formula  space group  method  result  measured
Rb₂Sr₄PbBi₂  P3̄m1, trigonal  r2SCAN  enthalpy of formation -0.79 eV/atom  -
PtS2  Fd-3m  mBJ  theoretical E_g^dir − E_g (mBJ) 0.07 eV  -
CsCd₂PCl₂  P4̄m2, tetragonal  r2SCAN  enthalpy of formation -1.15 eV/atom  -
V₅O₄F₂  P3̄m1, trigonal  r²SCAN+U+rVV10  theoretical energy band gap 2.65 eV  -
YFe₄Si₂  Pnnm, orthorhombic  PBEsol+DMFT at 600 K with a fixed double counting  magnetic-ion share of the DMFT DOS at the gap edge where that share is smaller (0 if gapless or if a wide band sets the gap) 0.0 %; average long-lived magnetic moment of the Fe atoms from DMFT 1.2 μ_B  -
GdZr2Ir3Sb3  Imm2  r2SCAN  enthalpy of formation -1.01 eV/atom  -
K₂PdBr₃F₃  R3m, rhombohedral  r²SCAN+rVV10  mean atomic volume 24.3 Å3/atom  -
Cs₂PdSe₄  C2/m, monoclinic  r²SCAN+rVV10  mean atomic volume 32.8 Å3/atom  -
FeTiSbO6  P42nm  r²SCAN+U  theoretical density 5.45 g/cm^3; energy relative to competing phases 6 meV/atom  -
MgFeGe  P4/nmm  r2SCAN  net magnetic moment μ 0.84 μB/atom  -
CsOH·4H₂O  Cm, monoclinic  r²SCAN+rVV10  enthalpy of formation -1.16 eV/atom  -
Cs₂RhO₃  Immm, orthorhombic  r²SCAN+rVV10  net magnetic moment μ 0.00 μB/atom  -
PI₃ (phosphorus triiodide)  P6₃, hexagonal  HSE06  theoretical direct band gap 2.82 eV  -
Be₂(BH₄)F₃  C2, monoclinic  r²SCAN+rVV10  net magnetic moment μ 0.00 μB/atom  -
VNiP  Pnma, orthorhombic  PBE  net magnetic moment μ 0.00 μB/atom  -
WMnB  P6̄2m, hexagonal  PBE  shear modulus 181 GPa; Young's modulus of elasticity 455 GPa  -
NaRuO₃  Im3̄, cubic  r2SCAN  maximum local magnetic moment 1.30 μ_B; magnetization 0.00 T; E(lowest non-FM order) − E(FM) -146 meV per magnetic atom  -
SrSiH2  P21/m  r²SCAN+rVV10  theoretical density 3.16 g/cm^3; energy relative to competing phases 57 meV/atom; cohesion energy 3.32 eV/atom; electronic density of states at the Fermi level N(E_F) 0.04 per eV per atom  -
AlPO₄ (aluminum phosphate)  P6₃, hexagonal  DD-r²SCANH  theoretical energy band gap 11.23 eV  AlPO4 (phase not stated): optical gap 8.1 eV
LiMoO₂  F4̄3m, cubic  r2SCAN  theoretical density 6.19 g/cm^3; energy relative to competing phases 48 meV/atom; cohesion energy 5.28 eV/atom  -
ordered CaGe₀.₅Si₀.₅N₂  Pc, monoclinic  G0W0 with the Wannier-Mott model (from r²SCAN)  lowest G₀W₀-BSE excitation energy at Q = 0 4.91 eV  -
AcMnGe  I4₁md, tetragonal  r2SCAN  maximum local magnetic moment 3.93 μ_B; magnetization 0.00 T; E(lowest non-FM order) − E(FM) -10 meV per magnetic atom  -
SOF₂ (thionyl fluoride)  P2₁, monoclinic  r²SCAN+rVV10  theoretical density 2.40 g/cm^3; energy relative to competing phases -33 meV/atom; cohesion energy 3.57 eV/atom  -
CdCO₃ (cadmium carbonate)  R3m, rhombohedral  r2SCAN  mean atomic volume 11.0 Å3/atom  CdCO3 (R-3c): volume 11.39 Å³/atom (diffraction)